Formula	Symmetry	System	Method	Result	observed
Na$_6$ZnO$_4$	P6$_3$mc	-	r2SCAN, quasi-harmonic to first order	mean linear thermal expansion at 300 K by r2SCAN 19.9 10⁻⁶/K; mean Grüneisen parameter at 300 K by r2SCAN 1.26; thermal pressure coefficient at 300 K by r2SCAN 3.49 MPa/K	-
InSiSe$_3$	C2/m	-	r2SCAN+rVV10	energy of formation -0.62 eV/atom	-
monoclinic gallium(III) sulfide	-	-	r²SCAN	volume 22.0 Å³/atom	volume = 21.34 Å³/atom (294 K, diffraction)
Li$_5$SrMgBi$_2$Sb	R3m	-	AMSET without the carriers' screening of phonons (r2SCAN's bands fitted to HSE06's, with spin-orbit coupling)	share of polar phonons in the pure crystal's scattering of electrons at 600 K 89 %; ratio of the best axis's peak power factor with electrons at 600 K by AMSET to the worst axis's at that doping 22.6; peak power factor with electrons at 600 K by AMSET along the best axis 35.6 μW/(cm K²); conductivity with 10¹⁹ electrons per cm³ at 600 K by AMSET 44 S/cm; mobility with 10¹⁹ electrons per cm³ at 600 K by AMSET 24 cm²/(V s)	-
TaNb$_2$HO$_3$	P4/mmm	(201) surface plane	r²SCAN	surface energy 1.76 J/m2	-
SrCa2LaIr	P4/mmm	-	r²SCAN	volume 37.0 Å³/atom	-
C49 zirconium disilicide	-	-	phonons alone in r2SCAN, at 300 K	mean free path of electrons at 300 K in r2SCAN 15.1 nm	-
In$_2$WN$_4$	Fd-3m	-	r²SCAN	bulk modulus 204 GPa	-
Sn$_2$AsTe	R-3m	-	PBEsol	shear modulus 20 GPa; Young's modulus 54 GPa	-
anti-bixbyite beryllium phosphide	-	-	HSE06	energy of formation -0.30 eV/atom	-
LuCuO2	R-3m	-	r²SCAN	mean screening shift of O 1s 1.52 eV	-
NaUF$_4$	P3	-	r2SCAN+U	energy of formation -3.67 eV/atom	-
Sc$_7$Al	P-6m2	-	r²SCAN	energy of formation -0.06 eV/atom	-
MnIn$_2$O$_4$	Fd-3m	-	r2SCAN+U	net moment 0.00 μB/atom	-
Ti$_2$NbCN$_2$	R-3m	-	anisotropic Eliashberg theory in r2SCAN	superconducting temperature by anisotropic Eliashberg theory in r2SCAN 4.6 K	-
Ca$_2$(O$_2$)F$_2$	P2$_1$/m	-	r2SCAN+rVV10	density 3.29 g/cm³; energy above competing phases -5 meV/atom; cohesive energy 5.25 eV/atom	-
InPaO$_3$	Pm-3m	(210) surface plane	r²SCAN	surface energy 0.70 J/m2	-
Hf3Se	Cmcm	-	r²SCAN	volume 20.0 Å³/atom	-
orthorhombic WO2	Pnma	-	Boltzmann equation in r2SCAN+U	share of the lattice thermal conductivity that is tunnelling between modes at 300 K by the Boltzmann equation in r2SCAN+U 0.94 %; ratio of the best direction's lattice thermal conductivity to the worst's at 300 K by the Boltzmann equation in r2SCAN+U 1.56; lattice thermal conductivity in its worst direction at 300 K by the Boltzmann equation in r2SCAN+U 20.40 W/(m K); mean width of the phonons, as a share of their frequency, at 300 K by the Boltzmann equation in r2SCAN+U 0.49 %; mean lattice thermal conductivity in r2SCAN+U at 300 K 27.3 W/(m K)	-
manganese selenide (MnSe)	P6$_3$/mmc	-	r²SCAN	volume 19.8 Å³/atom	MnSe (P63mc): volume = 24.70 Å³/atom (diffraction)
Fe2TiO5	Cmc21	-	r2SCAN+U	lowest optical vibration at Γ 124 cm⁻¹	-
TiTaN$_2$	P6$_3$/mmc	-	r²SCAN	ratio of the second-greatest to the greatest of the three principal plasma energies 0.76; share of sunlight that a flat surface absorbs 44 %; transmittance of daylight through a film 10 nm thick 25 %; plasmonic quality −ε1/ε2 at 633 nm 0.00; reflectance at 633 nm 51 %; contrast of the reflectance between polarisations at 633 nm 4 points	-
CuTe3	Im-3m	-	r2SCAN+rVV10	spin polarisation of the current, negative for the minority spin 0.00 %; root-mean-square Fermi velocity 8.87 10⁵ m/s; lowest plasma frequency of any direction 6.81 eV; resistivity times mean free path 11.5 10⁻¹⁶ Ω m²; resistivity times mean free path, along the best axis 11.5 10⁻¹⁶ Ω m²; resistivity times mean free path, along the worst axis 11.5 10⁻¹⁶ Ω m²	-
BaHfP$_2$	I-42d	-	HSEsol	net moment 0.00 μB/atom	-